Computed values

r2SCAN+rVV10 run on Tl2IBr (Fm-3m) finished: static dielectric constant ε_0 = 41.2
r2SCAN meta-GGA run on lanthanum ruthenium arsenide (LaRu2As2) (I4/mmm) finished: density ρ = 8.55 g/cm^3, decomposition energy ΔE_d (compound minus competing phases) = 8 meV per atom, crystal binding energy relative to isolated atoms = 5.32 eV atom⁻¹, N(E_F) = 0.47 per eV per atom
r2SCAN, of the electrons alone, at long wavelengths run on Sb2S3 (P21/m) finished: optical index n = 3.092, Δn = 0.807; vs expt.: Sb2S3 (Pnma): refractive index = 3.308 (at 1550 nm, crystalline state, ellipsometry); Sb2S3 (stibnite, Pnma): size of the birefringence = 0.75 (single crystal, at 589 nm, difference of two measured principal indices)
r2SCANh run on TaMoB2 (Amm2) finished: magnetic moment = 0.00 μB/atom
DFT (PBEsol) run on calcium palladium arsenide (CaPdAs) (I4_1md) finished: magnetic moment = 0.00 μB/atom
r2SCAN meta-GGA run on aluminum rhodium oxide (AlRhO3) (P6_3/mmc) finished: calculated direct gap E_g^dir = 2.34 eV
r2SCAN meta-GGA run on KBrO3 (R3m) finished: heat of formation = -0.67 eV atom⁻¹; vs expt.: formation enthalpy = -360.2 kJ/mol (298 K)
HSE06 hybrid DFT run on rubidium zinc telluride (Rb2Zn3Te4) (Ibam) finished: calculated direct gap E_g^dir = 2.62 eV, density ρ = 4.77 g/cm^3, decomposition energy ΔE_d (compound minus competing phases) = 5 meV per atom
PBEsol with the coupling to phonons run on NaLi4 (R-3m) finished: γ = 7.51 mJ/(mol K²)
r2SCAN+rVV10 run on beta-In2Se3 (remark: without LO-TO splitting) finished: highest phonon wavenumber at q = 0 (without LO–TO splitting) = 208 1/cm; vs expt.: In2Se3 (3-layer polytype, R3m): highest zone-centre phonon = 247.5 cm⁻¹ (powder, Raman)
phonons at Γ and the response to a field (r2SCAN+D3) run on Ca3TeBr4 (P-3m1), temperature: 300, carriers: holes, doping: 19 finished: DC dielectric constant specified in the AMSET settings = 6.3, effective POP energy = 30 meV
r2SCAN+rVV10 run on calcium thallium lead hydride (Ca3Tl2Pb7H4) (P4/mmm) finished: degree of current spin polarization (negative when minority-spin dominated) = 0.0 %, square root of the Fermi-surface average of v_F² = 8.73 10⁵ m/s, lowest Drude plasma frequency in any crystal direction = 1.12 eV, ρλ = 19.8 10⁻¹⁶ Ω m², best-axis resistivity scaling figure of merit ρ_0 × λ = 13.5 10⁻¹⁶ Ω m², resistivity scaling figure of merit ρ_0 × λ (worst axis) = 256.4 10⁻¹⁶ Ω m²